Simulation summary

formula & space group & functional & formation energy [eV atom⁻¹] & observed \\
\hline
lithium copper phosphide LiCu2P2 & I4/mmm, No. 139 & r2SCAN+rVV10 & -0.38 & - \\
LaRuPO & P4/nmm, No. 129 & r2SCAN meta-GGA & -2.25 & - \\
titanium molybdenum sulfide TiMoS & P4/nmm, No. 129 & rev-vdW-DF2 & -0.94 & - \\
L10 CuAu & P4/mmm, No. 123 & DFT (PBE) & -0.05 & formation enthalpy = -18 kJ/mol, or -0.0932 eV per atom (at 320 K, by liquid tin solution calorimetry) \\
LaNi4Pb intermetallic & F-43m, No. 216 & r2SCAN+rVV10 & -0.14 & - \\
scandium tungsten boride ScW2B6 & P6/mmm, No. 191 & r2SCAN meta-GGA & -0.47 & - \\
rocksalt barium oxide & - & r2SCAN+rVV10 & -2.83 & formation enthalpy = -553.5 kJ/mol, or -2.868 eV/atom \\
copper gallium iodide CuGaI4 & I-4, No. 82 & r2SCAN meta-GGA & -0.48 & - \\
cadmium iodide CdI & C2/m, No. 12 & r2SCAN+D4 & -0.49 & - \\
rocksalt zinc sulphide & - & r2SCAN meta-GGA & -0.67 & ZnS (zinc blende, F-43m): formation enthalpy = -203 kJ/mol (298 K) \\
ThRuSi2 & Cmcm & r2SCAN meta-GGA & -0.90 & - \\
PtIn intermetallic & P6/mmm, No. 191 & DFT (PBE) & -0.50 & - \\
KCuO2 & Cmcm & r2SCAN+rVV10 & -1.18 & - \\
rhenium aluminum silicide Re5Al4Si6 & I4, No. 79 & r2SCAN meta-GGA & -0.45 & - \\
KBa3(N3)Te3 & P2/m, No. 10 & r2SCAN meta-GGA & -1.32 & - \\
AgGeSb2Te5 & P3m1, No. 156 & r2SCAN+D4 & -0.04 & - \\